Calculated properties

orthorhombic O (Cmcm), under 1.5 GPa pressure; SCAN+rVV10; atomic volume: 10.3 Å^3/atom
cubic Zn3Ge (Pm-3m), keeping the Cu3Ge lattice; r²SCAN; electron-phonon coupling strength λ: 0.384; electron MFP at 300 K: 17.93 nm
tetragonal NiSc2La (P4/mmm); r²SCAN; atomic volume: 22.8 Å^3/atom
tetragonal Ga2In2BAs5 (I-4m2), uniaxial strain ∥ [110]: +1.5%; LDA; atomic volume: 22.4 Å^3/atom
monoclinic RhAlLi2O4 (P2/m); HSE06; theoretical electronic band gap: 3.64 eV
YScAlN3 (P3m1), +1% uniaxial strain along [0001]; PBEsol; theoretical electronic band gap: 0.25 eV
wurtzite InP (P63mc), -2.4% biaxial strain in the (11-20) plane, other dimensions held; PBEsol; lowest optical phonon frequency at Γ (imaginary shown as negative): 42.90 1/cm
monoclinic Ta2CaO6 (C2/m); PBEsol; theoretical electronic band gap: 4.11 eV; vs lab value: Ta2CaO6 (phase not stated): band gap = 4.0 eV
tetragonal Zn4Ag3Co (P4/mmm); PBEsol; density of states within about 0.2 eV of the Fermi energy: 0.330 states/eV per atom; shear modulus (VRH average): 44.68 GPa; modulus of elasticity (Hill average): 119.8 GPa; elastic tensor component C11: 181.8 GPa; elastic tensor component C12: 88.04 GPa; elastic tensor component C13: 113.8 GPa
3R-TaSe2, under 4 GPa pressure; r2SCAN+rVV10; atomic volume: 20.7 Å^3/atom; vs lab value: TaSe2 (P63/mmc) at ambient pressure: volume = 21.67 Å³/atom (diffraction)
tetragonal LiAu3 (P4/mmm), keeping the Au3Zn lattice; PBEsol (remark: without LO-TO splitting); highest Γ-point phonon frequency: 381 1/cm
trigonal HgCd5S4Se2 (P3m1); GLLB-SC; theoretical minimum direct band gap: 1.240 eV